{"compound": "LiPd", "space_group": "P-6m2", "system": "+3% biaxial strain in the (10-10) plane, other dimensions held", "method": "PBEsol", "lowest optical phonon at the zone centre (negative if imaginary) [cm⁻¹]": 162.5}
{"compound": "MnFeSn4", "space_group": "I422", "method": "PBE", "net magnetic moment [μB/atom]": 0.66}
{"compound": "TiSiO₄ (titanium orthosilicate)", "space_group": "Cmmm", "system": "under biaxial strain of +1.6% in the (010) plane, other dimensions fixed", "method": "PET-OMat-S (machine-learned potential)", "energy relative to the unstrained cell [meV/atom]": 10.60, "mean in-plane stress, positive in tension [GPa]": 10.88}
{"compound": "Al₂PBr", "space_group": "P6̄m2", "method": "rev-vdW-DF2", "formation energy [eV/atom]": -0.29}
{"compound": "InAl₅As₃P₃", "space_group": "P1", "system": "uniaxially strained by +3.6% along [100]", "method": "SevenNet-0+D3(BJ) (machine-learned potential)", "energy relative to the unstrained cell [meV/atom]": 8.262, "uniaxial stress, positive in tension [GPa]": 3.356}
{"compound": "rocksalt zirconium(III) nitride", "space_group": "Fm3̄m", "method": "MS2", "theoretical band gap [eV]": 0.00, "experiment": "band gap = 0 eV (NaCl type, a metal, no gap)"}
{"compound": "Ge₂NBr", "space_group": "Pmn2₁", "method": "LDA", "remark": "without LO-TO splitting", "highest zone-center phonon frequency [cm-1]": 600}
{"compound": "AlAg", "space_group": "P6̄m2", "method": "EAM (force field)", "remark": "doubtful: it relaxed to a cell whose proportions differ from the given one's by over 8%; without LO-TO splitting", "highest zone-center phonon frequency [cm-1]": 247}
{"compound": "In₂ScY₃N₆", "space_group": "Pmmm", "method": "LDA", "remark": "doubtful: it includes the strain energy of another functional's geometry", "formation energy [eV/atom]": -1.43}
{"compound": "ScInGeO", "space_group": "R-3m", "method": "r2SCAN", "density [g/cm³]": 5.518, "mean distance to the nearest neighbour [Å]": 2.339, "lattice constant a [Å]": 3.894, "lattice constant c [Å]": 34.16, "mean distance from the In site to its first shell of neighbours [Å]": 2.112}
{"compound": "Cd6Se3TeS2", "space_group": "P2", "method": "PBEsol", "volume [Å³/atom]": 24.7}
{"compound": "W₂NbCN₂", "space_group": "Cm", "system": "under biaxial strain of +1.5% in the (001) plane, other dimensions fixed", "method": "PBEsol", "mean distance to the nearest neighbour [Å]": 2.184, "shortest distance from W to its first shell of neighbours [Å]": 2.162, "longest distance from W to its first shell of neighbours [Å]": 2.235}
{"compound": "K₂Mg₂SbBi", "space_group": "P4mm", "method": "PBE", "bulk modulus [GPa]": 21}
{"compound": "CsH2PO4", "space_group": "P21/m", "system": "-1.5% biaxial strain in the (001) plane", "method": "PBE", "longest distance from O to its first shell of neighbours [Å]": 1.516, "strain normal to the (001) plane [%]": 1.341}
{"compound": "TiV₂Ta₂C₅", "space_group": "I4/mmm", "method": "r2SCAN", "density of states within about 0.2 eV of the Fermi level [states/eV per atom]": 0.482}
{"compound": "Cd₂Rb₂Cl₃I₃", "space_group": "P4̄m2", "method": "PET-OMat-S (machine-learned potential)", "volume [Å³/atom]": 36.7}
{"compound": "Ta₂O₅ (ditantalum pentoxide)", "space_group": "Cmmm", "system": "biaxial ε∥ = +0.75%, (001) plane", "method": "revPBE", "theoretical smallest direct gap [eV]": 2.855, "experiment": "unstrained Ta2O5 (Amm2): band gap = 4.0 eV (powder, diffuse reflectance)"}
{"compound": "Zn₅SSe₃Te", "space_group": "Imm2", "method": "PBE", "remark": "without LO-TO splitting", "highest zone-center phonon frequency [cm-1]": 277}
{"compound": "CuGdLaO₄", "space_group": "I4mm", "system": "biaxial ε∥ = +1.5%, (001) plane", "method": "PBE", "lattice constant a [Å]": 4.023, "lattice constant c [Å]": 12.22, "density [g/cm³]": 7.113, "mean distance to the nearest neighbour [Å]": 2.195, "shortest distance from Cu to its first shell of neighbours [Å]": 2.012, "longest distance from Cu to its first shell of neighbours [Å]": 2.012}
{"compound": "MgCl₂ (anhydrous magnesium chloride)", "space_group": "P4₂/mnm", "method": "PBE", "density [g/cm³]": 2.345, "mean distance to the nearest neighbour [Å]": 2.499, "lattice constant a [Å]": 6.012, "lattice constant c [Å]": 3.730, "mean distance from the Cl site to its 3 nearest neighbours [Å]": 2.529, "experiment": "MgCl2 (R-3m): density = 2.316 g/cm³ (293 K)"}
{"compound": "SnZrSr₂O₆", "space_group": "I4/m", "system": "biaxial ε∥ = +1.5%, (001) plane", "method": "PBEsol", "mean electron effective mass [m_e]": 0.50}
{"compound": "cubic strontium zirconium trioxide", "space_group": "Pm3̄m", "method": "HSE06", "theoretical band gap [eV]": 4.91}
{"compound": "GaIn₃Se₂S₂", "space_group": "P3m1", "system": "biaxial ε∥ = -1.5%, (0001) plane", "method": "MACE-MPA-0+D3(BJ) (machine-learned potential)", "volume [Å³/atom]": 26.6}
{"compound": "SnGe₂O₆", "space_group": "C2/c", "method": "rigid-ion Morse (force field)", "lowest optical phonon at the zone centre (negative if imaginary) [cm⁻¹]": 108.7}
{"compound": "Ba3TaTi2O9", "space_group": "P4/mmm", "system": "+3.38% shear strain between [100] and [001]", "method": "PBE", "energy relative to the unstrained cell [meV/atom]": 4.834, "shear stress [GPa]": 3.424}
{"compound": "ZrHfCl₈", "space_group": "P2", "system": "+1.5% shear, axes [100] and [010]", "method": "PBE+D3(BJ)", "energy relative to the unstrained cell [meV/atom]": 0.196, "shear stress [GPa]": 0.160}
{"compound": "CoFe3", "space_group": "P4/mmm", "method": "PBE", "net magnetic moment [μB/atom]": 2.30, "experiment": "CoFe3 (phase not stated): saturation moment per atom = 2.5 μB (approximate peak value of Fe-Co alloys near this composition)"}
{"compound": "B2 AuZn", "space_group": "Pm-3m", "method": "r2SCAN", "remark": "doubtful", "mean Fermi velocity [10⁵ m/s]": 15.89}
{"compound": "Mg₇K", "space_group": "P6̄m2", "method": "LDA", "volume [Å³/atom]": 24.9}
{"compound": "L10 CoNi", "space_group": "P4/mmm", "system": "at 15 GPa", "method": "vdW-DF-cx", "lowest optical phonon at the zone centre (negative if imaginary) [cm⁻¹]": 248.3}
{"compound": "GeSb2Se4", "system": "sheet", "method": "LDA", "remark": "without LO-TO splitting", "highest zone-center phonon frequency [cm-1]": 222}
{"compound": "AuCu3Sn4", "space_group": "P-3m1", "method": "PBE", "volume [Å³/atom]": 20.4}